## NbSbBr in P3m1, No. 156, +1% biaxial strain in the (0001) plane
WC results
theoretical VBM–CBM gap: 0.00 eV

## CsPbI2Br in Pmmm, started as Pmmm
WC results
theoretical VBM–CBM gap: 1.97 eV

## PbSi5C6 in P3m1, No. 156, +1.6% biaxial strain in the (10-10) plane
GGA-PBE results
remark: doubtful: so small a gap may close between the k-points
theoretical VBM–CBM gap: 0.07 eV

## CsAuC2N2 in R-3
PBE0@PBE results
theoretical VBM–CBM gap: 5.50 eV

## TaNb2VO10 in Pm, No. 6, at 12 GPa
GLLB-SC results
theoretical VBM–CBM gap: 3.15 eV

## Nowotny–Juza lithium zinc phosphide, +1.5% uniaxial strain along [110]
GW (G₀W₀@PBE) results
theoretical VBM–CBM gap: 1.71 eV
observed: unstrained LiZnP (F-43m): band gap = 2.04 eV (direct)

## AlSc2N3 in P-3m1, No. 164
GGA-PBEsol results
theoretical VBM–CBM gap: 0.27 eV

## HfWO5 in Pmn21
HSE06@PBE results
theoretical VBM–CBM gap: 2.29 eV

## InVO4 (indium vanadate) in Cmmm, No. 65, at 15 GPa
GGA-PBE results
theoretical VBM–CBM gap: 0.75 eV

## Sr2ZrPbO6 in P4/m, No. 83, on the lattice of Sr2ZrSnO6
HSE06@PBE results
theoretical VBM–CBM gap: 3.33 eV

## CdZn2S3 in P3m1, No. 156
vdW-DF-cx results
theoretical VBM–CBM gap: 1.57 eV

## GaAl2N3 in P3m1, No. 156, +1.5% shear strain between [11-20] and [1-100]
PBEsol+D3 results
theoretical VBM–CBM gap: 2.91 eV
observed: GaAl2N3 (alloy, P63mc): band gap = 4.87 eV (film, optical transmittance and reflectance)

## TiW2MoS8 in P3m1, No. 156, -1.5% uniaxial strain along [11-20]
GFN1-xTB (tight binding) results
remark: doubtful: so small a gap may close between the k-points
theoretical VBM–CBM gap: 0.03 eV

## Ba2BiTaO6 in C2/m
GGA-PBEsol results
theoretical VBM–CBM gap: 2.42 eV
observed: Ba2BiTaO6 (R-3): band gap = 3.2 eV (film, 40 nm, optical absorption)

## GaAl2P3 in I-4m2, No. 119, +2% biaxial strain in the (100) plane, other dimensions held
PBE0@PBE results
theoretical VBM–CBM gap: 2.87 eV

## GaAl2As3 in I-4m2, No. 119
HSE06@PBE results
theoretical VBM–CBM gap: 2.02 eV